Computed values

CsCaI₂Br (space group Pmmm, no. 47), +1% biaxial strain in the (001) plane | DFT-LDA | volume per atom 38 Å³ per atom
Ba2ZrTiO6 (space group P4/mmm) | DFT-LDA | hole effective mass (harmonic mean over directions) 1.245 m₀
hexagonal zinc monosulfide, +2% biaxial strain in the (0001) plane, other dimensions held | Stillinger-Weber (force field) | strain energy per atom 7.578 meV per atom | mean in-plane normal stress in the tension-positive convention 2.974 GPa
Ga3AlAs4 (space group I-42m) | GFN1-xTB (tight binding) | lowest zone-center optical phonon frequency (negative if imaginary) 58.67 cm^-1
Co₃Ni₃Cd₂N₂ (space group P4mm, no. 99) | r2SCAN meta-GGA (remark: doubtful: it includes the strain energy of another functional's geometry) | ΔE vs. Pmmm order -9.100 meV per atom
La₄Y₂O₉ (space group C2/m, no. 12), +1% biaxial strain in the (001) plane | LAK | effective mass of electrons 1.24 m₀
Co2CuAl (space group P4/mmm) | revTPSS | density of states within about 0.2 eV of the Fermi energy 1.167 states/eV per atom | spin polarization near the Fermi level -69.81 % | max. atomic spin moment m_s 0.702 μ_B
ScMo₄Cr₂O₁₇ (space group P3̄m1, no. 164) | PBE+U | max. atomic spin moment m_s 2.620 μ_B
SnBiSbSe₄ (space group R3m, no. 160) | DFT-LDA | volume per atom 26 Å³ per atom
Li₂HfWO₆ (space group R3, no. 146), -1.5% uniaxial strain along [0001] | PW91 (remark: doubtful) | effective mass of electrons 1.23 m₀
L12 Ni3Mn (space group Pm-3m), -0.5% biaxial strain in the (111) plane | MEAM (force field) | volume per atom 11 Å³ per atom [experimental value: unstrained Ni3Mn (Pm-3m): volume 11.60 Å³/atom (diffraction)]
Pb₂ZrSnO₆ (space group P4/mmm, no. 123) | DFT (PBE) | volume per atom 14 Å³ per atom